| formula | space group | system | functional | calculated E_gap [eV] | experiment |
|---|---|---|---|---|---|
| tetragonal Sc2HgH2 | I4/mmm | - | PBEsol | 0.00 | - |
| Ge5Te4I2 | C2 | - | HSE06 | 0.99 | - |
| Pb4Al2O7 | P-3m1 | - | G0W0 with spin-orbit coupling | 3.71 | - |
| triclinic ReSeS | P-1 | start: r²SCAN | GW (G0W0 from r2SCAN) | 1.62 | ReSeS (alloy, P-1): optical gap 1.39 eV (exciton peak in optical absorption) |
| Li2GeF6 | P42/mnm | - | DD-r2SCANH with spin-orbit coupling | 12.97 | - |
| cubic K3AlF6 | Fm-3m | - | r²SCAN | 7.42 | - |
| KSnAs | P63mc | start: r²SCAN | GW (G0W0 from r2SCAN) | 1.15 | optical gap 0.65 eV (from a Tauc plot for an indirect gap, at an unstated temperature, by diffuse reflectance) |
| orthorhombic ZrIBr | Pnma | - | HSE06 | 0.92 | - |
| Li2ZrCl6 | R-3 | - | HSE06 | 4.89 | - |
| orthorhombic Y5Al2Sb | Cmcm | - | r²SCAN | 0.00 | - |
| aluminogermanate sodalite Li4Al3Ge3O12Cl | - | - | r²SCAN | 5.00 | - |
| monoclinic LiNbOCl4 | C2 | - | r2SCAN+D4 | 2.90 | - |
| rhombohedral Sn2Sb3Te2 | R-3m | - | r²SCAN | 0.00 | - |
| rhombohedral YBr3 | R-3 | - | DD-r2SCANH with spin-orbit coupling | 6.24 | - |
| orthorhombic Li6BeO4 | Cmcm | - | an optimally tuned hybrid | 8.85 | - |
| orthorhombic BPS4 | I222 | - | HSE06 | 3.12 | BPS4 (alloy, Ibam): band gap 3.3 eV (UV-vis-NIR spectroscopy) |
| Sr2IrB | Cmce | - | r²SCAN | 0.00 | - |
| monoclinic NaAlSiO4 | Cc | - | HSE06 | 6.27 | - |
| LaScH6 | R-3 | - | r2SCANh | 1.73 | - |
| ZnGaSnP3 | Cm | - | DD-r2SCANH with spin-orbit coupling | 1.77 | - |
| monoclinic CaTiOF4 | Cc | - | r²SCAN | 4.37 | - |
| trigonal TlInPo | P-3m1 | - | r2SCAN+rVV10 | 0.00 | - |
| tetragonal Sr(HF2)F | P4/nmm | - | r²SCAN | 7.86 | - |
| monoclinic Na3LuF6 | Cm | - | HSE06 | 8.58 | - |
| cubic CaLa3Bi3Te | Pm-3m | - | r²SCAN | 0.00 | - |
| orthorhombic Sc(SeH)S | Cmc2_1 | - | HSE06+D3 | 1.76 | - |
| monoclinic Na2TiO3 | C2/m | - | HSE06 | 4.68 | - |
| Al2CO | R-3m | - | HSE06 | 1.37 | - |
| orthorhombic Hf(SO4)2·4H2O | Fddd | - | HSE06 | 6.66 | - |
| orthorhombic MoBeB | Pmmm | - | r²SCAN | 0.00 | - |
| rhombohedral NaYS2 | R-3m | - | GW (G0W0 from r2SCAN) | 4.02 | NaYS2 (R-3m): optical gap 4.01 eV (at room temperature, from photoluminescence excitation spectra, on an Eu-doped single crystal) |
| Na3Mg(CO3)2Cl | Fd-3 | - | HSE06 | 6.05 | - |